SnBaO2 [P4mm]
functional: rev-vdW-DF2
K_0: 60 GPa

Ba2LaTaO6 [C2/m]
functional: HSE06@PBE
computed band gap: 5.4 eV

Cd2AsCl [R-3m]
functional: PBEsol
remark: doubtful: it includes the strain energy of another functional's geometry
formation enthalpy: -0.3 eV atom⁻¹

Al3SbAs2 [Imm2]
functional: PBEsol
formation enthalpy: -0.3 eV atom⁻¹

diamond cubic silicon [Fd-3m]
functional: PET-OMAD-S (machine-learned potential)
Hill shear modulus: 50.73 GPa
VRH Young's modulus: 127.6 GPa
energy difference ΔE with respect to the C2/m phase: -74.08 meV atom⁻¹
VRH Poisson's ratio: 0.258
Vickers hardness predicted by an empirical model: 7.661 GPa
polycrystalline P-wave velocity: 8.177 km/s
expt.: shear modulus 66.5 GPa, Young's modulus 165 GPa, Poisson's ratio 0.279, Vickers hardness 1100 kgf/mm², longitudinal speed of sound 8429 m/s

MnBiS3 [C2/m]
functional: rev-vdW-DF2
volume per atom: 22 Å^3/atom

cubic PbTiO3 [Pm-3m]
functional: PBEsol
formation enthalpy: -2.3 eV atom⁻¹
expt.: PbTiO3 (distorted CaTiO3 type, P4mm): formation enthalpy -286.5 kcal/mol (298 K)

InGaAl2P4 [R3m], -2% biaxial strain in the (0001) plane
functional: PET-OMAD-S (machine-learned potential)
volume per atom: 21 Å^3/atom

NiPtMnGe [F-43m]
functional: MACE-MPA-0 (machine-learned potential)
formation enthalpy: -0.2 eV atom⁻¹

hexagonal-diamond germanium [P63/mmc], -3% biaxial strain in the (0001) plane
functional: PBE
energy difference ΔE with respect to the unstrained lattice: 22.37 meV atom⁻¹
mean biaxial stress (tension positive): -5.261 GPa

Ti5HfN6 [C2/m], -1.6% uniaxial strain along [100]
functional: PBEsol
a: 9.382 Å
unit-cell parameter b: 4.279 Å
cell length c: 6.060 Å
mass density: 7.214 g/cm3
mean nearest-neighbour distance: 2.083 Å
minimum first-shell coordination distance d_min of N: 2.061 Å

CdPTe3 [C2/m], +1.2% biaxial strain in the (001) plane
functional: PBE+D3(BJ)
volume per atom: 30 Å^3/atom

nickel(II) telluride, two-dimensional crystal, +2.4% biaxial strain in its plane
functional: LDA
work function φ: 4.5 eV

Ga2PAs [Pmn21], +2% biaxial strain in the (001) plane
functional: PET-OMat-S (machine-learned potential)
energy difference ΔE with respect to the unstrained lattice: 5.958 meV atom⁻¹
mean biaxial stress (tension positive): 2.097 GPa

Ba4Zr3SnO12 [P4/mmm], +2% biaxial strain in the (001) plane
functional: PBE0@PBE
computed direct band gap: 5.284 eV

zinc silicon nitride [P3m1], -1% uniaxial strain along [0001]
functional: PBE
a: 3.082 Å
cell length c: 5.213 Å
mass density: 4.704 g/cm3
mean nearest-neighbour distance: 1.792 Å
minimum first-shell coordination distance d_min of Si: 1.661 Å
distance from Si to its farthest first-shell neighbor: 1.661 Å

SnGeSi2O8 [Pmmm], +1.5% uniaxial strain along [010]
functional: PBEsol
distance from Ge to its farthest first-shell neighbor: 1.981 Å
average lateral strain: -0.237 %

1T-HfS2 [P-3m1], +1.5% biaxial strain in the (0001) plane
functional: GW (G0W0@PBE)
computed band gap: 1.9 eV
expt.: unstrained HfS2 (1T layered, P-3m1): band gap 2.0 eV

Al2Ga3N5 [I-4m2], +1.5% uniaxial strain along [001]
functional: PBE
hole effective mass m_h* harmonically averaged over directions: 0.496 m_e
energy difference ΔE with respect to the unstrained lattice: 1.314 meV atom⁻¹
longitudinal stress in uniaxial tension (+) or compression (−): 2.582 GPa

w-boron nitride [P63mc], +3% uniaxial strain along [11-20]
functional: r²SCAN+D4
volume per atom: 6 Å^3/atom
expt.: unstrained BN (F-43m): volume 5.91 Å³/atom (diffraction)

Cd4Mg2Se3Te3 [P3m1]
functional: PBEsol
formation enthalpy: -0.6 eV atom⁻¹

3C-silicon carbide [F-43m], +1% biaxial strain in the (001) plane, other dimensions held
functional: PBEsol
minimum optical phonon frequency ω_min at the Γ point (imaginary modes negative): 768.0 cm^-1
one-third of the trace of the high-frequency dielectric tensor: 7.127
polarization-averaged long-wavelength refractive index: 2.670
extraordinary minus ordinary refractive index: -0.007
expt.: unstrained SiC (3C, F-43m): electronic permittivity 6.52; unstrained SiC (phase not stated): size of the birefringence 0.043 (single crystal, at 589 nm); unstrained SiC (zincblende, F-43m): refractive index 2.6

LaZnSbO [P4/nmm]
functional: SevenNet-0+D3(BJ) (machine-learned potential)
volume per atom: 21 Å^3/atom

InBAsSb [R3m]
functional: r²SCAN+D3(BJ)
remark: doubtful: it includes the strain energy of another functional's geometry
formation enthalpy: 0.1 eV atom⁻¹